r2SCAN+D3(BJ) gives MoVS2Se2 (P3m1) an a of 3.240 Å, a c-axis length of 12.51 Å, a ρ_calc of 5.390 g cm⁻³, a nearest-neighbor distance averaged over all atoms of 2.421 Å, a shortest Se–X distance (X in the first shell) of 2.485 Å and a longest center-to-vertex distance in the Se coordination polyhedron of 2.521 Å.
r2SCAN gives GaAl2N2P (Cm) (+2.4% (100) biaxial strain) an a of 11.06 Å, a cell length b of 3.440 Å, a c-axis length of 4.849 Å, a ρ_calc of 3.638 g cm⁻³, a nearest-neighbor distance averaged over all atoms of 1.994 Å and a shortest Ga–X distance (X in the first shell) of 2.011 Å.
r2SCAN gives Ba2IrO4 (I4/mmm) an a of 4.011 Å, a c-axis length of 13.35 Å, a ρ_calc of 8.208 g cm⁻³, a nearest-neighbor distance averaged over all atoms of 2.213 Å, a shortest O–X distance (X in the first shell) of 2.005 Å and a longest center-to-vertex distance in the O coordination polyhedron of 2.060 Å. In experiments on it, a = 4.03, c = 13.333 Å (K2NiF4-type layered perovskite, tetragonal).
r2SCAN+D3(BJ) predicts that BiIn2SbTe6 (Cm) has an a of 20.76 Å, a cell length b of 4.292 Å, a c-axis length of 7.406 Å, a ρ_calc of 6.728 g cm⁻³, a nearest-neighbor distance averaged over all atoms of 2.966 Å and a conventional unit cell angle β of 97.27 deg.
r2SCAN predicts that AlBN2 (P-4m2) (+2% (001) biaxial strain) has an a of 2.853 Å, a c-axis length of 8.095 Å, a ρ_calc of 3.316 g cm⁻³, a nearest-neighbor distance averaged over all atoms of 1.730 Å, a shortest N–X distance (X in the first shell) of 1.662 Å and a longest center-to-vertex distance in the N coordination polyhedron of 1.845 Å.
r2SCAN gives Sc3Co2Ni (P4/mmm) an a of 3.154 Å, a c-axis length of 9.386 Å, a ρ_calc of 5.540 g cm⁻³, a nearest-neighbor distance averaged over all atoms of 2.710 Å and an average bond length from Co to its 14 closest atoms of 2.903 Å.
r2SCAN predicts that GaAs (Cmc21) has an a of 3.996 Å, a cell length b of 6.917 Å, a c-axis length of 6.588 Å, a ρ_calc of 5.276 g cm⁻³, a nearest-neighbor distance averaged over all atoms of 2.451 Å and an average bond length from As to its 4 closest atoms of 2.454 Å. In experiments on GaAs (F-43m), the density is 5.34 g/cm³ (single crystal).
r2SCAN predicts that CrCuTe4 (P2/m) has an a of 5.644 Å, a cell length b of 3.969 Å, a c-axis length of 7.239 Å, a ρ_calc of 6.411 g cm⁻³, a nearest-neighbor distance averaged over all atoms of 2.655 Å and a conventional unit cell angle β of 91.26 deg.
HSE06 gives InAlP2 (P-4m2) (under an applied pressure of 1 GPa) an a of 4.000 Å, a c-axis length of 11.34 Å, a ρ_calc of 3.730 g cm⁻³, a nearest-neighbor distance averaged over all atoms of 2.432 Å, a shortest In–X distance (X in the first shell) of 2.516 Å and a longest center-to-vertex distance in the In coordination polyhedron of 2.525 Å.
HSE06 gives NaSc2BiO6 (R3) (under an applied pressure of 16 GPa) an a of 5.321 Å, a c-axis length of 14.01 Å, a ρ_calc of 6.061 g cm⁻³, a nearest-neighbor distance averaged over all atoms of 2.028 Å, a shortest Sc–X distance (X in the first shell) of 1.986 Å and a longest center-to-vertex distance in the Sc coordination polyhedron of 2.171 Å.
PBEsol gives LaMnGe (P4/nmm) an a of 4.057 Å, a c-axis length of 7.448 Å, a ρ_calc of 7.219 g cm⁻³ and a nearest-neighbor distance averaged over all atoms of 2.658 Å. In experiments on it, a = 4.254 Å.
r2SCAN predicts that BaSiF6 (Fm-3m) has an a of 8.566 Å, a ρ_calc of 2.953 g cm⁻³, a nearest-neighbor distance averaged over all atoms of 1.806 Å and a ⟨dNN⟩ for F of 1.694 Å. Measurements on BaSiF6 (R-3m) find a density of 4.279 g/cm³ (288 K).